Calculated properties

Task: estimate the r2SCAN result for a (100) film of V3Mo (about 9 Å thick ({100} on the underlying cubic axes)).
Answer: electronic density of states near the Fermi level (within about 0.2 eV) 1.397 states/eV per atom

Q: What does PBEsol give for a Mo substitutional on Fe in FeRuCaSi₂ [I4̄m2] (substituted fraction x = 1/5)?
A: The electronic density of states near the Fermi level (within about 0.4 eV) is 0.777 states/eV per atom.

Q: What does r2SCAN give for a neutral Al-on-Ta antisite in Ta2Zn3Al3 [Pmmm] (32-atom cell)?
A: The electronic density of states near the Fermi level (within about 0.4 eV) is 0.296 states/eV per atom.

Task: estimate the HSE06 result for a Te substitutional on As (site 3 of 3) in In₄PAs₃ [P222₁] (substituted fraction x = 1/12).
Answer: calculated max. energy gap near E_F 0.444 eV and calculated energy separation between the highest filled and lowest empty states 0.000 eV

Q: What does PBEsol give for an As substitutional on Se in Fe₃Sr₂O₃Se₂ [Pbam] (substituted fraction x = 1/8)?
A: The electronic density of states near the Fermi level (within about 0.4 eV) is 0.584 states/eV per atom, the spin polarization around the Fermi energy is -41.02 %, the total magnetization of the cell is 42.25 μB and the maximum site-projected spin moment is 3.108 μB.

Task: estimate the PBEsol+DMFT result for a nanosheet of V₂TiHfSe₈ [C2/m] (1-layer).
Answer: calculated band gap 0.00 eV

Q: What does PBEsol give for GaInYLa [P4mm]?
A: The volume is 25.5 A^3/atom.

Q: What does rVV10 give for a nanosheet of NbTiSe [P4/nmm] (2 ML)?
A: The electronic density of states near the Fermi level (within about 0.2 eV) is 0.662 states/eV per atom.

Q: What does HSE06 give for the (100) surface plane of VAgRb₂Se₄ [Fddd] (thickness t = 5.9 Å)?
A: The E_vac − E_VBM is 4.16 eV.

Task: estimate the r2SCAN result for a Li substitutional on Au in In₄AuPd₅ [P4/mmm] (substituted fraction x = 1/4).
Answer: electronic density of states near the Fermi level (within about 0.4 eV) 0.317 states/eV per atom

Q: What does PBEsol give for Ga₅InN₆ [C2]?
A: The volume is 12.0 A^3/atom.

Q: What does r²SCAN+D3(BJ)-ATM give for calciotantite (Ta₄CaO₁₁)?
A: The calculated max. energy gap near E_F is 4.105 eV and the calculated energy separation between the highest filled and lowest empty states is 4.105 eV.
Measurements on it find a band gap of 4.4 eV (powder).

Task: estimate the r²SCAN+SOC result for Sn substituting for Mg in MgAg4Al2 [R-3m] (1 in 4).
Answer: electronic density of states near the Fermi level (within about 0.4 eV) 0.306 states/eV per atom

Task: estimate the vdW-DF result for a (010) surface slab of Zn₆HfSc₅ (t_film ≈ 14 Å, surface ∥ parent {110}_cubic, outermost Sc → Lu).
Answer: work function 3.03 eV

Task: estimate the HISS result for a neutral Sr-site vacancy in NiSrGe₃ [I4mm] (supercell of 25 atoms).
Answer: electronic density of states near the Fermi level (within about 0.4 eV) 0.288 states/eV per atom

Task: estimate the HSE06 result for a Ti substitutional on Hf in Pd₉Hf₂La [P4/mmm] (substituted fraction x = 1/4).
Answer: electronic density of states near the Fermi level (within about 0.4 eV) 0.120 states/eV per atom

Task: estimate the HSE06 result for a B substitutional on C in Tl₃CO₃F [P6₃/m] (substituted fraction x = 1/4).
Answer: calculated energy separation between the highest filled and lowest empty states 0.000 eV

Q: What does HSE06 give for Zn₂HgSTeSe [Cm]?
A: The calculated band gap is 0.62 eV.

Q: What does r2SCAN give for a C substitutional on As (site 6 of 6) in Al₃GaB₂As₆ [P3m1] (substituted fraction x = 1/18)?
A: The length of lattice vector a is 3.766 Å, the c-axis lattice parameter is 18.68 Å, the average distance from the impurity site to its closest neighbour is 1.582 Å and the relative change in volume per atom is -3.340 %.

Q: What does r2SCAN give for a Zn substitutional on Cu in HgCu₂GeSSe₃ [Cm] (substituted fraction x = 1/8)?
A: The length of lattice vector a is 8.109 Å, the cell parameter along the b axis is 8.222 Å, the c-axis lattice parameter is 6.775 Å, the ⟨d_NN⟩ (dopant site, 4-fold coordination) is 2.449 Å and the relative change in volume per atom is 1.614 %.

Task: estimate the LDA result for neutral Te on the Ga site (next to 3 Se and 1 Te) in Ga₂Se₂Te [Cc] (supercell of 40 atoms).
Answer: total magnetization of the cell 0.981 μB and maximum site-projected spin moment 0.413 μB

Q: What does HSE06 give for the (11-20) surface of LaFe2Si [R3m] (5.9 Å film)?
A: The total magnetic moment per atom is 1.19 Bohr magnetons per atom.

Q: What does r²SCAN+SOC give for a W substitutional on Zr (15-fold site) in Zn₇Pd₂Zr₃ [C2/m] (substituted fraction x = 1/9)?
A: The electronic density of states near the Fermi level (within about 0.4 eV) is 0.703 states/eV per atom.

Task: estimate the r²SCAN-L result for Zn₂AlIr₆Nb₃Ca₃ [F222] (remark: doubtful: it includes the strain energy of another functional's geometry).
Answer: heat of formation -0.56 eV/atom

Task: estimate the r2SCAN result for a neutral Cr-on-Nb antisite in Nb2Cr3Si [P63/mmc] (36-atom cell).
Answer: electronic density of states near the Fermi level (within about 0.4 eV) 0.562 states/eV per atom

Task: estimate the r2SCAN result for an In substitutional on Ga in Ga₂Co₃La [P6/mmm] (substituted fraction x = 1/12) (remark: doubtful: two programs disagree under PBEsol).
Answer: total magnetization of the cell 17.52 μB

Q: What does r²SCAN+SOC give for a Pt substitutional on Ge in A15 Cr₃Ge (substituted fraction x = 1/8)?
A: The substitutional energy is 0.49 eV.

Q: What does r2SCAN give for the (100) surface plane of Al₂AuBaGe [I4mm] (thickness t = 13.3 Å)?
A: The surface energy is 0.85 J/m².

Task: estimate the r2SCAN result for a neutral Hf-site vacancy in Ti₂ZrHfAs₂ [I4mm] (supercell of 30 atoms).
Answer: mean outward NN displacement Δr around the defect -0.031 Å and largest displacement of a host atom 0.039 Å

Task: estimate the HSE06+BSE result for AlKS₂ [C2/c].
Answer: median energy of optical transitions 6.862 eV

Q: What does PBEsol give for VZnO₃ [P1̄] (remark: doubtful: the gap is so narrow that the bands may be inverted)?
A: The electron effective mass is 4.40 m₀.

Task: estimate the PBEsol result for the (110) surface of Si2C [P2/m] (7.7 Å film).
Answer: work function 4.45 eV